First-principles data

Measurements on Cu2ZnI4 (I-42m) find a band gap of 3.1 eV (film, optical absorption). At the sX-LDA level, the (101) face of tetragonal Cu2ZnI4 (I-42m) (15.9 Å film) shows a calculated band gap of 3.36 eV.
According to LDA, the (010) face of monoclinic In5Cl3I2 (C2/m) (9.5 Å film) has an electron affinity of 3.04 eV.
At the PBEsol level, Ni substituting for Co in ScCoIn5 (P4/mmm) (1 in 4) shows a density of states within about 0.4 eV of the Fermi level of 0.426 states/eV per atom.
At the r2SCAN level, the point defect V_Pd⁰ (site 5 of 5) in tetragonal Sc3Pd12Sn (P4/mmm) (32-atom cell) shows a density of states within about 0.4 eV of the Fermi level of 0.514 states/eV per atom.
According to r2SCAN, the point defect In_Co in double perovskite La2CoPtO6 (1 in 4) has a lattice constant a of 5.583 Å, a lattice constant b of 5.772 Å, a lattice constant c of 9.729 Å, a mean distance from the doped site to its 6 nearest neighbours of 2.134 Å and a change in volume per atom of 2.235 %.
At the HSE12s level, the (110) face of tetragonal CaMgYZn (P4mm) (5.0 Å film) (remark: doubtful: it includes the strain energy of another functional's geometry) shows a surface energy of 0.76 J/m2.
At the HSE06 level, the (110) face of tetragonal Pb2CdSnTe4 (P4mm) (15.8 Å film) (remark: doubtful) shows a calculated band gap of 0.50 eV.
According to r2SCAN, the (010) surface of Ti5As2S (Pbam) (15.1 Å film) has a mean distance to the nearest neighbour of 2.418 Å, a distance between the film's outermost nuclei of 13.89 Å and a shortest distance between two atoms of 2.221 Å.
According to HSE06, Si substituting for P (site 5 of 7) in Ga2Al5P7 (R3m) (1 in 21) (remark: doubtful: it includes the strain energy of another functional's geometry) has a substitution energy of 3.15 eV.
According to HSE06, a film with its surfaces parallel to the (0001) planes of Mg4PdZn2 (about 7 Å thick (on the ordered crystal's own axes), with Cd for the outermost Mg) has a density of states within about 0.2 eV of the Fermi level of 0.342 states/eV per atom.
At the PET-MAD-S 1.6 (machine-learned potential) level, orthorhombic Zn3TaNb2F18 (Immm) shows a volume of 16.0 Å³/atom.
At the HSE06 level, monoclinic MgAgCl3 (P21/m) shows a calculated widest gap near the Fermi level of 4.331 eV and a calculated gap between filled and empty levels of 4.331 eV.